Compound, Space group, System, Functional, Remark, Result, experiment
Pb3S2Se, C2/c, "(010) surface, 6.3 Å film", r2SCAN meta-GGA, -, average distance from each atom to its closest neighbor 2.927 Å; slab thickness between the outermost nuclei 4.236 Å; shortest nearest-neighbor distance 2.903 Å, -
Au3In4Sb2, P3m1, "neutral Sb vacancy (10-fold site), 36-atom cell", DFT (PBEsol), -, average DOS within approximately ±0.4 eV of the Fermi level 0.372 states/eV per atom, -
(110)-oriented CsCl-type LuCd surface, "Pm-3m, cubic", 7.7 Å thick, r2SCAN+SOC, -, work function φ 3.96 eV, -
NbWMo2 intermetallic, "Immm, orthorhombic", "(100) face, 7.9 Å thick", PET-OMAD-S (machine-learned potential), -, γ_surf 3.58 J m⁻², -
Zr2Hf4SeS, Amm2, -, PET-OMat-S (machine-learned potential), -, formation energy from the elements -0.66 eV atom⁻¹, -
calcium platinum gallium silicide (Ca2Pt4GaSi3), "P-4m2, tetragonal", "neutral antisite platinum on the silicon sublattice (5-fold site), supercell size: 40 atoms, reference: pure elements", PET-OMAD-S (machine-learned potential), -, formation energy E_f 1.52 eV, -
barium aluminum gallium selenide (Ba2Al3GaSe8), "Pm, monoclinic", -, r2SCAN meta-GGA, -, formation energy from the elements -1.47 eV atom⁻¹, -
V6Ga2CN, "C2/m, monoclinic", -, SCAN, doubtful: it includes the strain energy of another functional's geometry, ΔE_mix vs. Cmcm V3GaC and Cmcm V3GaN -1.945 meV atom⁻¹, -
V5Al3 intermetallic, "I4/mmm, tetragonal", -, r2SCAN+D3(BJ)-ATM, -, V/N 13.8 Å³/atom, -
NbWS3Se, "P3m1, trigonal", "neutral vacancy on the selenium sublattice (site 1 of 2), supercell size: 48 atoms, reference: pure elements", r2SCAN+rVV10, "doubtful: the cells may differ in a second way, such as a distortion that only some of them made, so their differences needn't come from the stated change", formation energy E_f 3.32 eV, -
Sc5PdGa4 intermetallic, "P4/mmm, tetragonal", "(110) face, 9.4 Å thick", BEEF-vdW, doubtful: it includes the strain energy of another functional's geometry, γ_surf 1.22 J m⁻², -
AgHgSI, "Pmma, orthorhombic", "bromine dopant on an iodine site (6-fold site), sublattice concentration 1/8", r2SCAN meta-GGA, -, unit-cell edge length a 10.07 Å; lattice parameter b 4.648 Å; c 10.09 Å; avg. dopant–NN distance (6 neighbors) 3.256 Å; lattice volume change on a per-atom basis -1.117 %, -
InAlPAs, "Pmm2, orthorhombic", -, HSE06 hybrid DFT, -, V/N 24.2 Å³/atom, -
sodium silver chloride (Na2AgCl3), "C2/m, monoclinic", -, DFT (PBEsol), -, bulk elastic modulus 34 GPa, -
(010)-oriented baddeleyite-type TiO2 surface, -, 9.7 Å thick, DFT-LDA, -, calculated electronic band gap 2.01 eV, bulk TiO2 (phase not stated): band gap 3.0 eV (298 K)
KCrS2, P-3m1, -, DFT-LDA, -, largest single-site spin moment (m_max) 2.938 Bohr magnetons, "KCrS2 (R-3m): ordered moment 3.04 μB (for Cr, by neutron scattering)"